First-principles data

In2BP2As (space group P3m1); PBEsol+D3(BJ) (remark: doubtful: it includes the strain energy of another functional's geometry); ΔE_f: 0.20 eV per atom
GeSi3O8 (space group Immm), at 6 GPa; PBE0@PBE; calculated bandgap energy: 6.94 eV
Ti2SSe3, two-dimensional crystal; GGA-PBE; CBM depth below vacuum: 5.64 eV
SrZnSe2 (space group P3m1), at 0.5 GPa; GLLB-SC; calculated bandgap energy: 2.15 eV
Mg2InVO6 (space group Cc); GGA-PBE (remark: doubtful); electron effective mass m*: 5.04 m_0
body-centered cubic gold; revPBE; volume per atom: 18.6 A^3/atom [observed: Au (Fm-3m): volume 16.88 Å³/atom (293 K, diffraction)]
Mn4InAlB4 (space group Cmmm), spins ferromagnetic; WC; calculated bandgap energy: 0.00 eV
germanium(IV) nitride (Ge3N4) (space group I-43d); GGA-PBEsol; E − E(P31c): 50.87 meV per atom